Computed values

With r2SCAN, we obtain for Hf3Mn2In (Cmmm) (remark: doubtful: a missing or small moment may come from starting with too little spin, or none) a volume of 17.6 Å³/atom.

With PET-OMat-S (machine-learned potential), we obtain for Sn2Ge2S3Se (Cm) (-1% biaxial strain in the (001) plane) a volume of 24.0 Å³/atom.

With PBEsol, we obtain for AgZn2I5 (P1) (at 1.5 GPa) a volume of 31.8 Å³/atom.

With rev-vdW-DF2, we obtain for Ba2SeTe (P4/mmm) a volume of 40.5 Å³/atom.

With r²SCAN+rVV10, we obtain for HfS2 (P63mc) a volume of 22.6 Å³/atom.

With r2SCAN, we obtain for Cd2MnS3 (P63mc) (remark: not the ground state) a volume of 24.3 Å³/atom.

Calculations on Ti3Se4Te2 (P3m1) with rVV10 yield a volume of 24.4 Å³/atom.

Calculations on LaSiAl (P63/mmc) with PET-OMat-S (machine-learned potential) yield a volume of 23.0 Å³/atom.

With HSE06, we obtain for MgCd4S5 (R3m) (-3.6% biaxial strain in the (11-20) plane) a volume of 24.0 Å³/atom.

Calculations on Zn2SeTe (P-4m2) (+1.5% uniaxial strain along [001]) with r2SCAN yield a volume of 25.7 Å³/atom.

With MACE-MPA-0 (machine-learned potential), we obtain for PdCu4 (I4/m) (+0.75% uniaxial strain along [001]) a volume of 12.8 Å³/atom. When unstrained PdCu4 (P42/m) is measured, the volume is 12.44 Å³/atom (diffraction).

Calculations on In3AlAs4 (Pmm2) with r2SCAN yield a volume of 26.9 Å³/atom.

Calculations on Mg4RhZn (P4/mmm) with r2SCAN yield a volume of 17.8 Å³/atom.

Calculations on AgCd2InSe4 (I-42m) with B3PW91 yield a volume of 28.8 Å³/atom.

With PET-OMat-S (machine-learned potential), we obtain for Cd2ZnHgTe4 (Pm) a volume of 34.7 Å³/atom.

With r2SCAN, we obtain for TiNbWAl (I-4m2) a volume of 16.4 Å³/atom.

Calculations on HfV2C2 (Immm) with PBEsol (remark: doubtful: it relaxed to a cell whose proportions differ from the given one's by over 8%) yield a volume of 11.8 Å³/atom.

Calculations on Ti4SnGeAs2Te4 (I-42m) (at 6 GPa) with r²SCAN+D3(BJ) yield a volume of 19.0 Å³/atom.

Calculations on Ga5AlNP5 (Cm) with PBEsol yield a volume of 18.6 Å³/atom.

With HSE03+SOC, we obtain for Sc4Se3STe2 (C2) (-1% biaxial strain in the (010) plane) a volume of 26.2 Å³/atom.

Calculations on Al4Ge (I4/m) with HSE06 yield a volume of 16.7 Å³/atom.

Calculations on InGa2Sb3 (P63mc) with N12 yield a volume of 30.7 Å³/atom.

Calculations on NbSiC2 (R3m) with LDA yield a volume of 11.9 Å³/atom.

Calculations on InAl3SbAs3 (P3m1) (-1.5% biaxial strain in the (10-10) plane) with optB88-vdW yield a volume of 26.1 Å³/atom.

With HSE06, we obtain for PtGe2 (Fm-3m) a volume of 18.0 Å³/atom. In experiments on PtGe2 (Pnnm), the volume is 17.39 Å³/atom (diffraction).

Calculations on Cs5K3S2Se2 (Cm) (-2.4% uniaxial strain along [100]) with r2SCAN yield a volume of 43.3 Å³/atom.

With HISS+SOC, we obtain for Mg4SSe2Te (R3m) a volume of 26.9 Å³/atom.

With PBEsol, we obtain for wurtzite AlN (P63mc) (-2.4% biaxial strain in the (10-10) plane) a volume of 10.1 Å³/atom. In the lab, unstrained AlN (P63mc) shows a volume of 10.43 Å³/atom (diffraction).

Calculations on MoZnAl2 (I-4m2) with optPBE-vdW yield a volume of 14.9 Å³/atom.

With r2SCAN, we obtain for Mg2Cd3S4Se (R3m) (-0.75% biaxial strain in the (10-10) plane) a volume of 24.8 Å³/atom.

Calculations on B4 MgSe with LDA yield a volume of 25.3 Å³/atom.

With PBEsol+D3(BJ), we obtain for Cd3HgTe4 (R3m) a volume of 33.3 Å³/atom.